DFT results

tetragonal PtH4 (space group #109), -1% biaxial strain parallel to (001) by PET-OMAD-S (machine-learned potential) => strain energy per atom 0.403 meV atom⁻¹, mean in-plane stress σ∥ (positive = tensile) -0.812 GPa
rock-salt LiCl, under biaxial strain of +2% in the (110) plane, other dimensions fixed by PBE0 => computed lowest direct band-gap energy E_dir 8.405 eV [experiment: unstrained LiCl (Fm-3m): optical gap = 8.6 eV (lowest absorption peak)]